{"compound": "Al3Ni2", "space_group": "Immm", "method": "BEEF-vdW", "DOS near EF (about ±0.2 eV) [states/eV per atom]": 0.438}
{"compound": "KLiZnTe2", "space_group": "P3m1", "method": "r2SCAN", "remark": "without LO-TO splitting", "highest optical phonon frequency at Γ [cm⁻¹]": 335}
{"compound": "PbBrI", "space_group": "R-3m", "system": "-2% isotropic strain within the (0001) plane", "method": "r2SCAN+D3(BJ)", "volume per atom [Å³/atom]": 38}
{"compound": "barium orthosilicate", "space_group": "I4/mmm", "method": "rMS-RPBEl", "volume per atom [Å³/atom]": 14, "expt.": "Ba2SiO4 (Pnma): volume = 15.84 Å³/atom (diffraction)"}
{"compound": "KMoCl6", "space_group": "R-3", "method": "vdW-DF", "remark": "without LO-TO splitting", "highest optical phonon frequency at Γ [cm⁻¹]": 343}
{"compound": "HgZnSeS", "space_group": "Cc", "system": "uniaxial [010] strain of -2.4%", "method": "HSE06", "volume per atom [Å³/atom]": 24}
{"compound": "Be4SeO7", "space_group": "F-43m", "method": "PET-OMat-S+D3(BJ) (machine-learned potential)", "bulk modulus [GPa]": 191}
{"compound": "Ru2CuZn", "space_group": "P4mm", "method": "HSE06", "E_f [eV atom⁻¹]": 0.0}